Calculations on Ba2CaB6O12 in R-3m, no. 166 with G0W0 with the Bethe-Salpeter equation (from r2SCAN) (remark: estimated for the indirect exciton, with the direct one at 7.21 eV) yield a theoretical optical energy gap from BSE on top of G0W0 of 7.09 eV. Experiment gives Ba2CaB6O12 (R-3) an optical gap of 6.97 eV (single crystal, UV transmission cutoff).